tetragonal SnO, (001) biaxial strain, ε = +1.2% | PBE+D3(BJ) | volume 17.8 Å³ per atom [expt.: unstrained SnO (P4/nmm): volume = 17.48 Å³/atom (diffraction)]
ordered PdGe0.25Si0.75 (space group P21/m) | GGA-PBEsol | volume 14.9 Å³ per atom